formula  symmetry  system  measured  functional  remark  calculated lowest direct band-gap energy E_dir [eV]
K2PtS2  Cmc21  -  -  GW (G0W0 from HSE06)  -  3.674
ordered Ge0.5Si2.5N4  F-43m, No. 216  under 6 GPa pressure  -  GW (G0W0 from r2SCAN)  -  5.256
gallium nitride (GaN)  -  sheared by +4.5% between the [0001] and [1-100] axes  unstrained GaN (hexagonal, P63mc): band gap = 3.4 eV  BEEF-vdW  -  1.609
K3MoO3F3  R3  -  -  HSE06  -  5.604
boron phosphide (BP)  R-3m, No. 166  -  BP (F-43m): smallest direct gap = 4.25 eV (film, photo- and electroreflectance)  B3PW91  -  3.770
1T-TiS2  P-3m1  +3.38% shear strain between [11-20] and [1-100]  -  HSE06+D3(BJ)  doubtful  0.824
CsAcF4  P4/mmm, No. 123  -  -  rSCAN  -  6.953
In4C2SSe  I-4  -  -  PBEsol  -  0.466
InP  P42/mnm  -  InP (F-43m): band gap = 1.3 eV (p-type)  BLYP  doubtful: the gap is so narrow that the bands may be crossed or inverted  0.105
CsH2I  Pmmn, No. 59  (001) plane strained biaxially by +0.8%  -  MS2  -  4.866
ε-indium monoselenide  P-6m2, No. 187  -  band gap = 1.31 eV (4 K, near-band-edge photoluminescence peak)  HSE06+D3  -  1.228
Ba2ScBiO6  R-3, No. 148  (0001) plane strained biaxially by +1%  -  PBEsol  -  1.839